AgAu₄PdSn₂ (space group Pm), Pm atomic arrangement with 67% mixed pairs by PBEsol => mean atomic volume 18.1 Å^3/atom
AgHBr2 (space group I4/mcm) by SG4 => mean atomic volume 19.5 Å^3/atom
PbGe₂SSe₂ (space group Imm2), P = 6 GPa by PBEsol => mean atomic volume 21.3 Å^3/atom
Zn₃HfRh₈ (space group P3m1) by BEEF-vdW => mean atomic volume 15.9 Å^3/atom
PtGeTe (space group Pca2₁) by MACE-MPA-0 (machine-learned potential) => mean atomic volume 21.2 Å^3/atom
MgYAg₂ (space group P6₃/mmc) by PBEsol => mean atomic volume 21.1 Å^3/atom
SrTaAsO₆ (space group P312) by PBEsol => mean atomic volume 13.5 Å^3/atom
In₃Al₂As₂Sb₃ (space group Cm) by r2SCAN => mean atomic volume 30.0 Å^3/atom
Mn₂PdIn (space group F4̄3m) by SevenNet-l3i5 (machine-learned potential) => mean atomic volume 16.4 Å^3/atom
Sc4SeTe2 (space group R-3m), -0.5% biaxial strain in the (11-20) plane by PBEsol => mean atomic volume 23.4 Å^3/atom
Mg₆SeS₂Te₃ (space group P31m), +1% isotropic strain within the (0001) plane by MACE-MPA-0+D3(BJ) (machine-learned potential) => mean atomic volume 28.4 Å^3/atom
HfNiGa (space group P6̄2m) by PET-MAD-S 1.6 (machine-learned potential) => mean atomic volume 15.2 Å^3/atom
Co6Pt2SiGe3 (space group P3m1) by PET-OMat-S (machine-learned potential) => mean atomic volume 12.7 Å^3/atom
Ge₂Se₅ (space group C2/m) by HSE06 => mean atomic volume 27.1 Å^3/atom
ZnAs₂Te (space group R3m), +0.5% isotropic strain within the (0001) plane by HSE06+D3 => mean atomic volume 24.8 Å^3/atom
NaLiScSbS₄ (space group P2/m) by PBEsol => mean atomic volume 19.8 Å^3/atom
Ta3Co2Cu3 (space group P-62m) by EAM (force field) => mean atomic volume 14.2 Å^3/atom
Mg₂SnSiN₄ (space group I4̄) by PBEsol => mean atomic volume 12.2 Å^3/atom
Hf₄Ni₃Zn (space group P4/mmm) by r2SCAN => mean atomic volume 16.2 Å^3/atom
CF₃I (space group Cmce), P = 1.5 GPa by LDA => mean atomic volume 16.5 Å^3/atom
Pb₂FeNbO₆ (space group Fm3̄m) by PET-OMat-S (machine-learned potential) (remark: not the ground state) => mean atomic volume 12.7 Å^3/atom
HfClI3 (space group P63mc) by r²SCAN+D3(BJ) => mean atomic volume 44.6 Å^3/atom
Cu3Au-type PdCu₃, uniaxial [001] strain of -2% by r2SCAN => mean atomic volume 12.4 Å^3/atom; vs measured: unstrained PdCu3 (Pm-3m): volume 12.56 Å³/atom (diffraction)
Zr4NO (space group I41md), -2% uniaxial strain along [001] by MACE-MPA-0 (machine-learned potential) => mean atomic volume 16.2 Å^3/atom